DFT results

Crystal	Space group	Case	Theory	Remark	Calculated band-gap energy [eV]	experiment
TiPdPt6	C2/m	-	PBEsol	-	0.00	-
Rb2MoOCl5	I4mm, no. 107	lattice parameters set to Cs2MoOCl5 values	HSE06	-	2.73	-
WTaSiGe3	C2, no. 5	-	PBEsol	-	0.00	-
Ga6AsP5	C222, no. 21	-	HSE06	-	2.16	-
alpha-Sr2VO4	I4/mmm, no. 139	-0.5% isotropic strain within the (100) plane	OFR2	-	0.00	Sr2VO4 (I4/mmm): band gap 0.2 eV (film, optical conductivity)
TiSn2Pt2Se10	P3m1, no. 156	+2.4% axial strain in the [1-100] direction	HSE06	-	0.00	-
fluorite-type tin(IV) oxide	-	-	HSE06	-	1.62	SnO2 (P42/mnm): band gap 3.5 eV (n-type electrode)
NbRh3	P63/mmc, no. 194	-	r2SCAN	-	0.00	-
Mo16AgAu	C2/m	+1.6% uniaxial strain along [100], other dimensions held	HSE12	-	0.00	-
Y2Cu2S5	P42/m, no. 84	-	HSEsol	-	0.00	-
YAl3O6	R-3, no. 148	-	PBEsol	-	5.02	-
C20H16Br2	P-1, no. 2	under 3 GPa pressure	r²SCAN+D3(BJ)	-	2.96	-
Pd7Cd	Fm-3m, no. 225	+2.4% biaxial (110) strain at constant perpendicular cell length	HISS	-	0.00	-
CoPt2Cu3	Pmmm, no. 47	-	HSE06	-	0.00	-
NaNCO	R3m	-	HSE06	-	5.87	-
Cu2BiAlSe4	I-42m, no. 121	-	PBE0	-	1.54	-
ZrTl6	Fm-3m, no. 225	lattice parameters set to ZrIn6 values	HSE06	-	0.00	-
Ag3Al5	Cm, no. 8	-	rVV10	-	0.00	-
Ti4SnS10	C2/m, no. 12	+1.2% isotropic strain within the (001) plane	HSE06+D3	-	0.95	-
C18H10S4	P-1, no. 2	under 2 GPa pressure	rVV10	-	0.68	-
MgAg2SnTe3Se	Amm2, no. 38	Cm chemical order, 42% hetero-pairs	r²SCAN+rVV10	doubtful: the gap is so narrow that the bands may be crossed or inverted	0.07	-
NaCaHfNbO6	F-43m, no. 216	lattice parameters set to NaSrHfNbO6 values	HSE06@PBE	-	4.41	-
MnCr2SiSe6	R3, no. 146	-2% isotropic strain within the (0001) plane	LDA	-	0.00	-
MgScBi	P4/nmm	-	r2SCAN	-	0.00	-
Mg2Ru2O7	Fd-3m	-	PBEsol	-	0.00	-
Ag2HgGeSe4	Pmn21	+1% biaxial strain in the (001) plane	WC	-	0.00	-
V4WC4N	R-3m, no. 166	-	r2SCAN	-	0.00	-
HfSn2Te6	C2/m	-1% uniaxial strain along [001]	HSE06+D3(BJ)	-	0.00	-
Sc3SiN2	P63/mmc	at 6 GPa	LDA	-	0.00	-
Sr2Mn4PbSi3	Amm2	on the lattice of Sr2Mn4Si3Ge	r2SCAN	-	0.00	-
NiAgPd2Sn2	P3m1, no. 156	-	HSE06	-	0.00	-
InGa2	I4/mmm, no. 139	lattice parameters set to InSn2 values	LDA (VWN)	-	0.00	-